Measurements on SrZrO3 (orthorhombic perovskite, Pnma) find a formation enthalpy of -1768 kJ/mol, or -3.664 eV/atom (powder, 298.15 K, emf third-law analysis combined with binary oxide data). When SrZrO3 (R-3c) is calculated with PBEsol, the formation enthalpy is -3.41 eV atom⁻¹. Experimentally, Mg3P2 (cubic, Ia-3) has a formation enthalpy of -466 kJ/mol. When the magnesium phosphide Mg$_3$P$_2$ (C2/m) is calculated with SOGGA11, the formation enthalpy is -0.90 eV atom⁻¹. We ran r2SCAN on Ga$_3$BP$_4$ (Amm2) and found that its formation enthalpy is -0.34 eV atom⁻¹. We ran HSE06 on TlPtF3 (Pm-3m) and found that its formation enthalpy is -1.13 eV atom⁻¹.